First-principles data

| Crystal | Space group | Case | Functional | Result | expt. |
|---|---|---|---|---|---|
| CV2 | P-3m1 | - | GFN1-xTB (tight binding) | volume 10.8 Å³ per atom | CV2 (Pbcn): volume = 10.99 Å³/atom (diffraction) |
| rhombohedral CoNi₃Al₄ | No. 166 | +3% equibiaxial strain in (0001), other strain components zero | DFT-PBEsol | mean distance to the nearest neighbour 2.458 Å; shortest distance from Co to its first shell of neighbours 2.467 Å; longest distance from Co to its first shell of neighbours 2.534 Å | - |